When ordered Zr0.5Hf0.5O2 (#123) (pressure: 15 GPa) is calculated with WC, the computed energy gap is 3.52 eV.
We ran GFN1-xTB (tight binding) on SiSn (Imm2) (+2.4% biaxial strain in the (001) plane) and found that its atomic volume is 27.6 Å3/atom.
We ran DFT (LDA) on ordered MoSSe0.5Te0.5 (#156) ((0001)-plane biaxial strain: +3%, cell clamped out of plane) (remark: doubtful: the gap is so narrow that the bands may be crossed or inverted) and found that its computed energy gap is 0.12 eV.
We ran PBE+D3(BJ) on an ultrathin sheet of boron monoarsenide (BAs) and found that its IP is 4.90 eV.
We ran DFT (PBE) on PdNiSi2 (#31) ([010] axis strained uniaxially by +2.4%) and found that its computed energy gap is 0.00 eV.
We ran DFT (PBE) on high-temperature tetragonal niobium oxide phosphate (under biaxial strain of -2% in the (001) plane) and found that its minimum optical phonon frequency ω_min at the Γ point (imaginary modes negative) is -62.51 1/cm.
We ran DFT (PBEsol) on Ti2NbN3 (#59) and found that its formation energy is -1.71 eV per atom.
When filled skutterudite LaFe4P12 (under biaxial strain of +0.75% in the (001) plane) is calculated with r2SCAN+rVV10, the average in-plane stress (σxx + σyy)/2 (tensile > 0) is 2.871 GPa.
When gallium(III) nitride (GaN) is calculated with DFT (LDA) (remark: without LO-TO splitting), the top zone-centre optical mode is 698 1/cm. In the lab, it shows a highest zone-centre phonon of 692 cm⁻¹ (300 K, inelastic x-ray scattering).
When Sc2GeSiO7 (#8) ((010)-plane biaxial strain: +2.4%, cell clamped out of plane) is calculated with DFT (PBEsol), the reciprocal of the direction-averaged inverse hole effective mass is 2.463 m_0.
When cadmoselite (cadmium(II) selenide) ([0001] axis strained uniaxially by +3%) is calculated with PET-OMAD-S+D3(BJ) (machine-learned potential), the minimum optical phonon frequency ω_min at the Γ point (imaginary modes negative) is 30.96 1/cm.
We ran PET-MAD-S 1.6+D3(BJ) (machine-learned potential) on BiSbSe3 (Cm) and found that its K0 is 36 GPa.
We ran DFT (PBE) on ordered Mg0.5Zn0.5 (#187) (under biaxial strain of +0.75% in the (0001) plane) and found that its density of states within about 0.2 eV of the Fermi energy is 0.295 states/eV per atom and its mean Fermi speed is 11.09 10⁵ m/s.
When AlBP2 (#156) (under biaxial strain of +2% in the (0001) plane) is calculated with DFT (PBEsol), the atomic volume is 16.3 Å3/atom.
When TiMo (#221) is calculated with DFT (PBEsol), the atomic volume is 15.3 Å3/atom.
We ran DFT (LDA) on ordered W0.8Mo0.2C (#8) (remark: doubtful: it includes the strain energy of another functional's geometry) and found that its formation energy is -0.23 eV per atom.
When LiAsSe2 (#12) is calculated with PET-OMAD-S (machine-learned potential), the minimum optical phonon frequency ω_min at the Γ point (imaginary modes negative) is 60.87 1/cm.
We ran MACE-MPA-0 (machine-learned potential) on InSb (P4/mmm) (remark: without LO-TO splitting) and found that its top zone-centre optical mode is 77 1/cm. Measurements on InSb (zincblende, F-43m) find a highest zone-centre phonon of 179.6 cm⁻¹ (300 K, polarized micro-Raman).
When zinc metasilicate (ZnSiO3) (#12) ([010] axis strained uniaxially by +3%) is calculated with rigid-ion Morse (force field) (remark: doubtful: it relaxed to a cell whose proportions differ from the given one's by over 8%), the atomic volume is 10.8 Å3/atom. In experiments on unstrained ZnSiO3 (C2/c), the volume is 11.05 Å³/atom (diffraction).
When RuRh4Al5 (#83) is calculated with PET-OMat-S (machine-learned potential), the minimum optical phonon frequency ω_min at the Γ point (imaginary modes negative) is 129.2 1/cm.
We ran rigid-ion Morse (force field) on ordered SrZr0.5Ti0.5O3 (#87) (under biaxial strain of +0.75% in the (001) plane) and found that its strain energy is 1.190 meV/atom and its average in-plane stress (σxx + σyy)/2 (tensile > 0) is 1.925 GPa.
When HfTiWN3 (#156) is calculated with RPBE, the density of states within about 0.2 eV of the Fermi energy is 0.474 states/eV per atom.
When Zr3TiO8 (Amm2) is calculated with mBJ, the computed lowest direct band-gap energy E_dir is 3.746 eV.
When SnGeSeTe (Pmn21) (-0.75% uniaxial strain along [100]) is calculated with GLLB-SC (remark: doubtful), the me* is 0.25 m_0.